| crystal | symmetry | system | experiment | method | remark | result |
|---|---|---|---|---|---|---|
| yttrium palladium borocarbide | I4/mmm | - | - | HSE06 | doubtful: it includes the strain energy of another functional's geometry | formation energy -0.58 eV/atom |
| Cu8Ga | I4/mmm | - | - | PET-OMat-S (machine-learned potential) | - | polycrystalline shear modulus in the Voigt-Reuss-Hill approximation 45.25 GPa; Hill-averaged Young's modulus 122.0 GPa; elastic stiffness coefficient c11 214.7 GPa; elastic stiffness coefficient c12 71.78 GPa; elastic stiffness coefficient c13 117.4 GPa; elastic stiffness coefficient c33 165.9 GPa |
| CaLu2Ru | P4/mmm | - | - | r²SCAN | - | product of resistivity and electron mean free path along the c direction 15.04 10⁻¹⁶ Ω m² |
| TiGa | P4/mmm | on the lattice of TiAl | - | PBEsol | doubtful | density of states N(E) averaged over approximately E_F ± 0.2 eV 0.827 states/eV per atom |
| Heusler MnFe2Si | - | - | volume 10.92 Å³/atom (diffraction) | HSE06 | doubtful | volume 12.4 Å3/atom |
| HfMo4Se10 | P-3m1 | - | - | r2SCAN+rVV10 | without LO-TO splitting | ω_max(Γ) 299 cm-1 |
| ordered Mg0.25Cd0.75O | P-43m | -0.75% uniaxial strain along [110] | - | MACE-MPA-0+D3(BJ) (machine-learned potential) | without LO-TO splitting | ω_max(Γ) 498 cm-1 |
| AgCuZnSiTeSe3 | P1 | - | - | LDA | - | formation energy -0.28 eV/atom |
| calcium metaplumbate | C2/m | - | - | r²SCAN | - | electron band mass 0.32 m_e |
| CuInSn | P42/mmc | - | - | PBEsol | - | bulk modulus 73 GPa |
| L12 Fe3Ge | - | -3% uniaxial strain along [111] | - | SevenNet-0 (machine-learned potential) | - | min. optical phonon freq. at Γ (imag. as negative) 69.76 cm-1 |
| MgCdZn2S4 | P-42m | +1% biaxial strain in the (001) plane | - | r²SCAN | - | volume 21.8 Å3/atom |